Calculated properties

Pd10VTa (No. 12) by DFT (r2SCAN) -> electronic density of states near the Fermi level (within about 0.4 eV) 0.698 states/eV per atom, spin polarisation in the vicinity of the Fermi level 24.24 %, largest local spin magnetic moment μ_spin 1.760 μB
PdPt6Ti (No. 123), (001) plane strained biaxially by +2%, remaining dimensions unchanged by DFT (PBEsol) (remark: without LO-TO splitting) -> maximum zone-center phonon frequency (no LO-TO splitting) 182 cm⁻¹
ordered CuSn0.5Ge0.5O3 (No. 25) by rVV10 (remark: not the ground state) -> electronic density of states near the Fermi level (within about 0.4 eV) 0.204 states/eV per atom, spin polarisation in the vicinity of the Fermi level -30.00 %, highest phonon frequency at q = 0 for the cell used in the calculation 702.3 cm⁻¹, largest local spin magnetic moment μ_spin 0.597 μB
Ni3Sb (No. 221) by DFT (r2SCAN) (remark: without LO-TO splitting) -> maximum zone-center phonon frequency (no LO-TO splitting) 250 cm⁻¹
Hf4Ta2Nb2Si3Ge (C2) by OFR2 -> electronic density of states near the Fermi level (within about 0.4 eV) 0.485 states/eV per atom
rhombohedral Sb, biaxially strained by -1% in the (11-20) plane by SevenNet-l3i5 (machine-learned potential) (remark: without LO-TO splitting) -> maximum zone-center phonon frequency (no LO-TO splitting) 148 cm⁻¹ [measured: Sb (R-3m): highest zone-centre phonon 150 cm⁻¹ (at room temperature, by Raman spectroscopy, on crystalline antimony of 99.999% purity)]
ordered PbGeSe0.5S0.5Te (No. 6) by DFT (r2SCAN) (remark: doubtful: the cells may differ in a second way, such as a distortion that only some of them made, so their differences needn't come from the stated change) -> average volume per atom 29 Å^3/atom
PdB (No. 164) by DFT (LDA) -> average volume per atom 11 Å^3/atom
Ag2AuSn2 (P3m1), at 3 GPa by DFT (r2SCAN) (remark: doubtful: the cells may differ in a second way, such as a distortion that only some of them made, so their differences needn't come from the stated change; without LO-TO splitting) -> maximum zone-center phonon frequency (no LO-TO splitting) 157 cm⁻¹
CdAlSiN3 (P21), -3% biaxial strain in the (100) plane by DFT (r2SCAN) -> energy relative to the unstrained structure 24.48 meV per atom, average of the two in-plane principal stresses (tension taken as positive) -11.58 GPa
ordered CsPbI2Cl0.5Br0.5 (No. 38) by BEEF-vdW -> directional harmonic mean hole mass ⟨1/mh*⟩⁻¹ 0.265 m0
PbSWO6 (P3), on the lattice of BaSWO6 by SevenNet-0 (machine-learned potential) (remark: doubtful: it relaxed to a cell whose proportions differ from the given one's by over 8%; without LO-TO splitting) -> maximum zone-center phonon frequency (no LO-TO splitting) 887 cm⁻¹
YAg2KCl6 (No. 148) by DFT (PBEsol) -> conduction-band effective mass 0.48 m0
Cd5PbSe6 (No. 12) by DFT (r2SCAN) -> min. optical phonon freq. at Γ (imag. as negative) 55.18 cm⁻¹
Cd3Hg3SeTe5 (Pmm2) by DFT (LDA) (remark: doubtful: it includes the strain energy of another functional's geometry) -> ΔHf -0.3 eV per atom
BiCdO2I (No. 107) by DFT (r2SCAN) -> ΔHf -1.2 eV per atom
InAl3AsBi3 (Amm2) by rev-vdW-DF2 -> Hill-averaged shear modulus GH 21.83 GPa, Hill-averaged Young's modulus 55.67 GPa, Poisson's ratio νH in the Hill approximation 0.275, polycrystalline longitudinal sound velocity 3.487 km s⁻¹, S-wave velocity of the polycrystalline material 1.943 km s⁻¹, θD from elastic constants 202.4 K
K2CaHfS4 (P2/m) by vdW-DF2 -> ΔHf -2.0 eV per atom
WZrBaO6 (No. 149) by DFT (PBEsol) -> min. optical phonon freq. at Γ (imag. as negative) 43.95 cm⁻¹, mean high-frequency relative permittivity 4.157, directionally averaged long-wavelength refractive index 2.039, optical anisotropy Δn (ne − no) -0.278
AlZnLiSc (No. 216) by SCAN -> average volume per atom 16 Å^3/atom
BeKSb (No. 187) by DFT (PBEsol) -> c13 6.34 GPa, c33 48.33 GPa, c44 14.00 GPa, Poisson's ratio νH in the Hill approximation 0.208, polycrystalline longitudinal sound velocity 4.360 km s⁻¹, S-wave velocity of the polycrystalline material 2.647 km s⁻¹
ScBa2AsO6 (No. 225) by DFT (r2SCAN) (remark: without LO-TO splitting) -> maximum zone-center phonon frequency (no LO-TO splitting) 722 cm⁻¹
GaY4N5 (No. 71) by DFT (LDA) -> directional harmonic mean hole mass ⟨1/mh*⟩⁻¹ 0.411 m0
B2NP (No. 31) by DFT (PBEsol) -> computed minimum direct band gap 0.623 eV
ordered Cu2SnSTe1.5Se0.5 (No. 1) by DFT (r2SCAN) -> density ρ 5.696 g/cc, average distance from each atom to its closest neighbor 2.405 angstrom, lattice parameter a 6.783 angstrom, b 7.064 angstrom, unit-cell edge length c 7.112 angstrom, avg. distance from Se to its 4 NNs 2.473 angstrom
Zn4Hg3Se7 (No. 146) by Stillinger-Weber (force field) -> min. optical phonon freq. at Γ (imag. as negative) 60.72 cm⁻¹
Ag2B (No. 164) by DFT (PBEsol) -> ΔHf 0.3 eV per atom
Pd3Hf (No. 221) by DFT (PBEsol) -> electronic density of states near the Fermi level (within about 0.2 eV) 0.229 states/eV per atom, Fermi velocity averaged over the Fermi surface 3.071 10⁵ m/s
ordered CaSe0.8Te0.2 (No. 87), (001) plane strained biaxially by -3%, remaining dimensions unchanged by PET-OMAD-S+D3(BJ) (machine-learned potential) -> energy relative to the unstrained structure 22.73 meV per atom, average of the two in-plane principal stresses (tension taken as positive) -5.268 GPa
SbSO (No. 139) by r2SCAN+D3(BJ)-ATM+SOC -> electronic density of states near the Fermi level (within about 0.2 eV) 0.065 states/eV per atom
AgSrSCl (No. 129), uniaxially strained by +1.2% along [001] by DFT (PBEsol) -> energy relative to the unstrained structure 0.430 meV per atom, σ_uniaxial (tensile > 0) 0.527 GPa
InCu2 (No. 160), fixed Ag2In cell by LDA (VWN) -> computed band gap Eg 0.0 eV